Calculated properties

Within WC, MgZn3STeSe2 (space group #25) (remark: doubtful: it includes the strain energy of another functional's geometry) is found to have a formation energy per atom of -0.71 eV atom⁻¹.
Within r²SCAN, Gd3ScO (space group #221) (remark: not the ground state) is found to have a formation energy per atom of -1.17 eV atom⁻¹.
Cu2Ge3S2Se3 (space group #160) (0.5 GPa) was studied in r²SCAN (remark: without LO-TO splitting), where its highest Γ-point phonon frequency equals 244 cm⁻¹.
YPd2As2 (space group #164) was studied in GGA-PBEsol, where its C33 equals 152.3 GPa, its C44 equals 40.77 GPa, its intraband plasma frequency ω_p (isotropic average) equals 4.641 eV, its in-plane Drude plasma frequency equals 4.664 eV, its intraband plasma frequency ω_p (E ∥ c) equals 4.596 eV and its orientationally averaged ρλ figure of merit equals 13.49 10⁻¹⁶ Ω m².
Within r²SCAN, MgCuPd2 (space group #123) is found to have a density of 8.776 g/cm³, a mean distance to the closest neighbouring atom of 2.648 Å, a lattice parameter along the a axis of 4.194 Å, a lattice parameter c of 3.235 Å and an average nearest-neighbor distance at the 12-coordinate Cu site of 2.754 Å.
GeIBr2 (space group #12) (4 GPa) was studied in HSE06+D3 (remark: without LO-TO splitting), where its highest Γ-point phonon frequency equals 337 cm⁻¹.
Within B3LYP, NaLa2CsTe4 (space group P2/m) is found to have a mean atomic volume of 42.5 A^3/atom.
hexagonal TaB2 ([11-20] axis strained uniaxially by -1%) was studied in GGA-PBEsol, where its mean atomic volume equals 9.0 A^3/atom. Experiment gives unstrained TaB2 (P6/mmm) a volume of 8.90 Å³/atom (diffraction).
Within r²SCAN, ordered LuTe0.5S0.5 (space group #166) is found to have a formation energy per atom of -1.71 eV atom⁻¹.
K3AlP2 (space group #72) ((001) plane strained biaxially by +2.4%) was studied in PET-MAD-S 1.6 (machine-learned potential), where its energy relative to the unstrained structure equals 4.574 meV/atom and its average of the two in-plane principal stresses (tension taken as positive) equals 0.997 GPa.
Within LDA, Bi2Sb2S3Te3 (space group #166) is found to have a mean atomic volume of 27.5 A^3/atom.
Within GGA-PBEsol, Be5Cu (space group #216) is found to have an intraband plasma frequency ω_p (isotropic average) of 6.106 eV, an orientationally averaged ρλ figure of merit of 11.84 10⁻¹⁶ Ω m², a Voigt-Reuss-Hill Poisson ratio ν_VRH of 0.106, an isotropic aggregate V_P of 9.522 km/s, a polycrystalline transverse sound velocity of 6.320 km/s and a θ_D from elastic constants of 1013 K.